{"compound": "tetragonal LaNbO₄(0 0 1) surface", "system": "slab thickness = 11.7 Å", "method": "PBE", "electron affinity [eV]": 2.99}
{"compound": "K₂S₃(1 0 0) surface", "space_group": "#36", "system": "slab thickness = 7.1 Å", "method": "PBEsol", "electron affinity [eV]": 2.99}
{"compound": "AlN(1 1 0) surface", "space_group": "#225", "system": "slab thickness = 7.2 Å", "method": "PBE+D4", "electron affinity [eV]": 3.88, "observed": "AlN (phase not stated): electron affinity = 1.9 eV (clean surface, approximate)"}
{"compound": "Li₂GeO₃(1 1 0) surface", "space_group": "#36", "system": "slab thickness = 9.5 Å", "method": "RPBE", "electron affinity [eV]": 2.00}
{"compound": "tetragonal HfO₂(1 0 0) surface", "system": "slab thickness = 8.8 Å", "method": "HSE06@PBE", "electron affinity [eV]": 1.32, "observed": "HfO2 (phase not stated): electron affinity = 2.7 eV"}
{"compound": "brucite MgH₂O₂", "system": "2D sheet, layer count 3", "method": "r²SCAN+D4", "electron affinity [eV]": 0.58}
{"compound": "Bi₂Te₃", "system": "V_{Te}⁰ (6-fold site) in a sheet, 35-site supercell", "method": "PBE", "electron affinity [eV]": 4.20}
{"compound": "K₂HgO₂(1 0 0) surface", "space_group": "#139", "system": "slab thickness = 5.8 Å", "method": "PBEsol", "electron affinity [eV]": 2.52}
{"compound": "PbMgSeTe(112̄0) surface", "space_group": "#160", "system": "slab thickness = 4.3 Å", "method": "r2SCAN", "electron affinity [eV]": 3.16}
{"compound": "Ge₂Sb₂Te₅(0 1 0) surface", "space_group": "#8", "system": "slab thickness = 6.0 Å", "method": "LDA", "electron affinity [eV]": 4.12}
{"compound": "MgZn₄S₅", "system": "film, in (112̄0) orientation,, ~8 Å thick, indexed on the ordered crystal's axes", "method": "PBE+D3(BJ)", "electron affinity [eV]": 3.53}
{"compound": "Sb₂Te₃", "space_group": "#166", "system": "2D sheet, layer count 2", "method": "PBE+D3(BJ)", "electron affinity [eV]": 4.25}
{"compound": "ZnSnSb₂(1 1 0) surface", "space_group": "#122", "system": "slab thickness = 4.4 Å", "method": "r2SCAN", "electron affinity [eV]": 4.31}
{"compound": "zinc-blende ZnS", "space_group": "F-43m", "system": "(110) surface, 7.6 Å film", "method": "PBE+D3(BJ)", "electron affinity [eV]": 3.52, "observed": "electron affinity = 3.8 eV ((110) face, photoemission ionisation energy minus band gap)"}
{"compound": "SnGeS₂Se₂", "space_group": "#6", "system": "2D sheet, layer count 2", "method": "PBE+D3(BJ)", "remark": "doubtful", "electron affinity [eV]": 5.94}
{"compound": "MgGeN₂(112̄0) surface", "space_group": "#166", "system": "slab thickness = 8.9 Å", "method": "PBE", "electron affinity [eV]": 3.73}